DFT results

PtIn2 intermetallic [Fm-3m, no. 225] / LDA / atomic volume: 21.1 Å3/atom; vs measured: volume = 21.37 Å³/atom (diffraction)
ordered CdSe0.25S0.75 [Cm, no. 8] / PBEsol / atomic volume: 25.6 Å3/atom
La2Bi [I4/mmm] / PET-OMAD-S (machine-learned potential) / atomic volume: 33.1 Å3/atom
ZnO (zinc oxide), under 12 GPa pressure / PBE / atomic volume: 11.5 Å3/atom; vs measured: ZnO (P63mc) at ambient pressure: volume = 11.90 Å³/atom (293 K, diffraction)
FeAs2 [Pnnm], at 10 GPa / rev-vdW-DF2 / atomic volume: 14.5 Å3/atom; vs measured: FeAs2 (Pnnm) at ambient pressure: volume = 15.24 Å³/atom (diffraction)
GaF3 [R-3c] / PET-OMAD-S (machine-learned potential) / atomic volume: 11.8 Å3/atom; vs measured: volume = 11.77 Å³/atom (293 K, diffraction)
Li2CN2 (lithium cyanamide) [I4/mmm, no. 139], +2% axial strain in the [001] direction / PBEsol / atomic volume: 11.7 Å3/atom; vs measured: unstrained Li2CN2 (I4/mmm): volume = 11.78 Å³/atom (diffraction)
fcc technetium / PBEsol / atomic volume: 14.0 Å3/atom; vs measured: Tc (P63/mmc): volume = 14.30 Å³/atom (diffraction)
TaWMo2 intermetallic [Fm-3m, no. 225] / PBE / atomic volume: 16.4 Å3/atom
LaPb3 intermetallic [Pm-3m, no. 221], under 4 GPa pressure / r²SCAN+D3(BJ) / atomic volume: 27.8 Å3/atom; vs measured: LaPb3 (Pm-3m) at ambient pressure: volume = 30.16 Å³/atom (diffraction)
TiRu2Al [P4/mmm] / PBE / atomic volume: 14.1 Å3/atom
tantalum titanium carbide TaTiC2 [P4/mmm, no. 123] / PBEsol / atomic volume: 10.5 Å3/atom
AlB2-type titanium diboride [P6/mmm, no. 191] / PW91 / atomic volume: 8.6 Å3/atom; vs measured: volume = 8.59 Å³/atom (diffraction)
rock salt calcium selenide [Fm-3m, no. 225], +1% isotropic strain within the (001) plane / r²SCAN+rVV10 / atomic volume: 26.4 Å3/atom
calcite-type scandium borate [R-3c, no. 167] / PET-OMAD-S (machine-learned potential) / atomic volume: 9.9 Å3/atom; vs measured: volume = 9.93 Å³/atom (diffraction)
α-hafnium / PET-OMAD-S (machine-learned potential) / atomic volume: 21.7 Å3/atom; vs measured: volume = 22.35 Å³/atom (diffraction)
sodium yttrium selenide NaYSe2 [R-3m, no. 166], -0.8% isotropic strain within the (0001) plane / revPBE / atomic volume: 26.6 Å3/atom
zinc blende lithium bromide / MACE-MPA-0 (machine-learned potential) / atomic volume: 26.2 Å3/atom; vs measured: LiBr (Fm-3m): volume = 20.81 Å³/atom (diffraction)
NbPt2 [Immm] / PBEsol / atomic volume: 15.5 Å3/atom; vs measured: volume = 15.60 Å³/atom (diffraction)
alpha-nickel(II) sulfide [P63/mmc, no. 194] / PBEsol / atomic volume: 12.7 Å3/atom; vs measured: volume = 13.71 Å³/atom (300 K, diffraction)
antiperovskite Sc3InN [Pm-3m, no. 221] / CHGNet 0.3.0 (machine-learned potential) / atomic volume: 17.9 Å3/atom; vs measured: volume = 17.60 Å³/atom (diffraction)
L12 TiPd3 [Pm-3m] / vdW-DF-cx / atomic volume: 14.5 Å3/atom; vs measured: volume = 13.94 Å³/atom (diffraction)
TaGa3 intermetallic [I4/mmm, no. 139], -1.2% isotropic strain within the (001) plane / r2SCAN / atomic volume: 15.3 Å3/atom; vs measured: unstrained TaGa3 (I4/mmm): volume = 16.05 Å³/atom (diffraction)
CaO (quicklime), +0.8% axial strain in the [111] direction / rev-vdW-DF2 / atomic volume: 14.1 Å3/atom; vs measured: unstrained CaO (Fm-3m): volume = 13.92 Å³/atom (300 K, diffraction)